First-principles data

Q: What does PW91 give for CrSb2Zr in P-3m1 (remark: not the ground state)?
A: The density of electronic states g(E) within roughly 0.2 eV on either side of the Fermi level is 0.607 states/eV per atom, the Fermi-surface average of vF is 3.802 10⁵ m/s, the degree of spin polarisation around EF is 28.69 % and the highest spin magnetic moment among all atomic sites is 3.433 μB.

Task: estimate the r2SCAN result for D022 Al3Mo.
Answer: density of electronic states g(E) within roughly 0.2 eV on either side of the Fermi level 0.666 states/eV per atom and Fermi-surface average of vF 3.645 10⁵ m/s

Task: estimate the PBEsol result for Be in P63/mmc (biaxially strained by -0.8% in the (0001) plane).
Answer: density of electronic states g(E) within roughly 0.2 eV on either side of the Fermi level 0.066 states/eV per atom, strain energy 1.590 meV atom⁻¹ and average in-plane stress (tensile positive) -2.924 GPa

Task: estimate the r2SCAN result for bcc Nb.
Answer: density of electronic states g(E) within roughly 0.2 eV on either side of the Fermi level 1.450 states/eV per atom and Fermi-surface average of vF 5.829 10⁵ m/s

Task: estimate the PBEsol result for MoN in P63/mmc.
Answer: density of electronic states g(E) within roughly 0.2 eV on either side of the Fermi level 0.375 states/eV per atom

Task: estimate the PBE result for CrHf2Sb2Ta3 in Pm.
Answer: density of electronic states g(E) within roughly 0.2 eV on either side of the Fermi level 0.833 states/eV per atom, degree of spin polarisation around EF -31.24 % and highest spin magnetic moment among all atomic sites 1.496 μB

Task: estimate the PBEsol result for CoCu in P3m1 (in the CoAl lattice).
Answer: density of electronic states g(E) within roughly 0.2 eV on either side of the Fermi level 0.681 states/eV per atom, Fermi-surface average of vF 3.956 10⁵ m/s, degree of spin polarisation around EF -50.25 %, highest spin magnetic moment among all atomic sites 1.731 μB, Drude ħω_p (rms average over x, y and z) 6.000 eV and ab-plane unscreened plasma frequency 6.274 eV

Task: estimate the r2SCAN result for CsCl-type RuSi (remark: doubtful).
Answer: density of electronic states g(E) within roughly 0.2 eV on either side of the Fermi level 0.105 states/eV per atom

Q: What does PBE give for SbScTe3 in Immm?
A: The density of electronic states g(E) within roughly 0.2 eV on either side of the Fermi level is 0.622 states/eV per atom.

Task: estimate the WC result for gupeiite (Fe3Si).
Answer: density of electronic states g(E) within roughly 0.2 eV on either side of the Fermi level 0.811 states/eV per atom, Fermi-surface average of vF 2.334 10⁵ m/s, degree of spin polarisation around EF -0.66 % and highest spin magnetic moment among all atomic sites 2.498 μB
In the lab, it shows an ordered moment of 1.2 μB (for Fe).

Task: estimate the vdW-DF2 result for CMoNTi in P3m1.
Answer: density of electronic states g(E) within roughly 0.2 eV on either side of the Fermi level 0.498 states/eV per atom and Fermi-surface average of vF 3.007 10⁵ m/s

Task: estimate the r2SCAN result for PdPtSi2 in Pmn21.
Answer: density of electronic states g(E) within roughly 0.2 eV on either side of the Fermi level 0.215 states/eV per atom

Task: estimate the r2SCAN result for NiPtTe2 in P-3m1 (+1.5% [1-100] uniaxial strain).
Answer: density of electronic states g(E) within roughly 0.2 eV on either side of the Fermi level 0.620 states/eV per atom

Q: What does RPBE give for BiFe2O6Sc in R3 (NSP calculation)?
A: The density of electronic states g(E) within roughly 0.2 eV on either side of the Fermi level is 0.912 states/eV per atom.

Task: estimate the GFN1-xTB (tight binding) result for MoNbS4 in P-6m2.
Answer: density of electronic states g(E) within roughly 0.2 eV on either side of the Fermi level 0.743 states/eV per atom

Task: estimate the PBEsol result for SnSi2Ge3 in P3m1 (+0.5% biaxial strain in the (0001) plane).
Answer: density of electronic states g(E) within roughly 0.2 eV on either side of the Fermi level 0.049 states/eV per atom, strain energy 0.487 meV atom⁻¹ and average in-plane stress (tensile positive) 0.760 GPa

Task: estimate the PBE+SOC result for Hf3S2Se3Te in P3m1 (remark: doubtful).
Answer: density of electronic states g(E) within roughly 0.2 eV on either side of the Fermi level 0.146 states/eV per atom

Task: estimate the PBE+D3(BJ) result for Rb in Im-3m.
Answer: density of electronic states g(E) within roughly 0.2 eV on either side of the Fermi level 0.890 states/eV per atom and Fermi-surface average of vF 7.295 10⁵ m/s

Task: estimate the PBE result for Se3Sr2Te3Zr2 in Amm2 (in the Ba2Zr2Se3Te3 lattice).
Answer: density of electronic states g(E) within roughly 0.2 eV on either side of the Fermi level 0.243 states/eV per atom

Task: estimate the PBE+D3(BJ) result for ReSe6SnW in Cm (biaxially strained by -1% in the (001) plane).
Answer: density of electronic states g(E) within roughly 0.2 eV on either side of the Fermi level 0.343 states/eV per atom, strain energy 1.743 meV atom⁻¹ and average in-plane stress (tensile positive) -1.263 GPa

Task: estimate the PBEsol result for NbSi4Ti3 in Pmmm (biaxially strained by +1.5% in the (001) plane).
Answer: density of electronic states g(E) within roughly 0.2 eV on either side of the Fermi level 0.616 states/eV per atom, strain energy 3.067 meV atom⁻¹ and average in-plane stress (tensile positive) 2.312 GPa

Q: What does PBEsol give for AsHg6Sb3 in R-3m (in the Cd6Sb3As lattice) (remark: doubtful)?
A: The density of electronic states g(E) within roughly 0.2 eV on either side of the Fermi level is 0.441 states/eV per atom.

Task: estimate the PBE result for O6Pb2RuTi in Pmm2 (remark: doubtful: the k-mesh, or the interpolation on it, may be too coarse).
Answer: density of electronic states g(E) within roughly 0.2 eV on either side of the Fermi level 0.366 states/eV per atom and degree of spin polarisation around EF 21.77 %

Q: What does PBEsol give for CuFe in P-6m2 (biaxially strained by -2% in the (10-10) plane)?
A: The density of electronic states g(E) within roughly 0.2 eV on either side of the Fermi level is 0.762 states/eV per atom, the Fermi-surface average of vF is 3.851 10⁵ m/s, the degree of spin polarisation around EF is -30.77 %, the highest spin magnetic moment among all atomic sites is 2.250 μB, the strain energy is 6.085 meV atom⁻¹ and the average in-plane stress (tensile positive) is -4.985 GPa.
Experiment gives unstrained Fe0.5Cu0.5 (alloy, Fm-3m) an ordered moment of 2.35 μB (for Fe, low-temperature saturation magnetization).